Within DFT-PBE, rutile HfO2 is found to have an isotropic shear modulus μ (Hill approximation) of 104.4 GPa, a VRH-averaged elastic modulus E of 269.3 GPa, a second-order elastic constant C11 of 269.1 GPa, a second-order elastic constant C12 of 183.8 GPa and a second-order elastic constant C13 of 144.3 GPa. In the lab, HfO2 (P21/c) shows a shear modulus of 109.2 GPa (powder, sonic resonance at room temperature). In the lab, HfO2 (monoclinic, P21/c) shows a Young's modulus of 240 GPa (298 K). Na4AgCl5 (Immm, #71) was studied in PBE0@PBE, where its computed Eg equals 4.97 eV. cubic perovskite SrVO3 was studied in DFT-PBE, where its average DOS within approximately ±0.2 eV of the Fermi level equals 0.339 states/eV per atom, its degree of spin polarisation around EF equals 15.06 % and its maximum local spin moment equals 0.260 μB. Within DFT-r2SCAN, Ta2Nb4CN2 (C2, #5) (under uniaxial strain of +0.5% in the [001] direction) is found to have a cell volume per atom of 13.6 Å³/atom.